When L12 ZrRh3 in No. 221 is calculated with DFT (r2SCAN), the V/N is 15.2 Å3/atom. In the lab, it shows a volume of 14.68 Å³/atom (diffraction).
When lithium iodate in No. 173 is calculated with HSEsol, the ε∞ is 3.41. Experimentally, it has an electronic permittivity of 3.61 (in the basal plane, measured optical dielectric tensor).
We ran B3LYP on K2Mn(SO4)2·2H2O in No. 2 and found that its formation energy is -1.59 eV per atom. Measurements on K2Mn(SO4)2(H2O)2 (phase not stated) find a formation enthalpy of -743.7 kcal/mol (298 K).
When demicheleite-(Cl) (bismuth thiochloride) is calculated with DFT (r2SCAN), the formation energy is -0.78 eV per atom. Experimentally, it has a formation enthalpy of -207.5 kJ/mol, or -0.7169 eV/atom (powder, 298 K, decomposition pressure measurements).
When Heusler Ni2TiGa in No. 225 is calculated with r2SCAN0, the V/N is 12.2 Å3/atom. When Ni2TiGa (Fm-3m) is measured, the volume is 12.71 Å³/atom (diffraction).
We ran LAK on strontium metagermanate in No. 221 and found that its elastic stiffness c33 is 314 GPa, its elastic stiffness c44 is 166 GPa and its elastic stiffness c66 is 166 GPa.
We ran HSE06+D3 on barium zinc fluoride in No. 36 and found that its calculated smallest direct gap is 7.22 eV.
When D022 VNi3 in No. 139 is calculated with r2SCAN+rVV10, the μ_spin(V) is 0.00 Bohr magnetons and the μ_spin(Ni) is 0.00 Bohr magnetons.
When La3CuGeSe7 in P63 is calculated with hybrid DFT (HSE06), the formation energy is -1.62 eV per atom.
We ran r2SCAN0 on Fe4O5 in Cmcm and found that its net magnetic moment μ is 0.51 μ_B/atom.
When monazite europium orthophosphate is calculated with r2SCANh, the formation energy is -3.01 eV per atom. When it is measured, the formation enthalpy is -1870 kJ/mol, or -3.231 eV/atom (powder, 298 K, oxide melt solution calorimetry).
We ran PBE+U on wulfenite (PbMoO4) in I41/a and found that its elastic stiffness c33 is 84.6 GPa, its elastic stiffness c44 is 22.7 GPa and its elastic stiffness c66 is 32.4 GPa. Experimentally, it has a C33 of 95.2 GPa (single crystal, 293 K), a C44 of 26.7 GPa (experiment of Coquin 1971) and a C66 of 33.7 GPa (single crystal).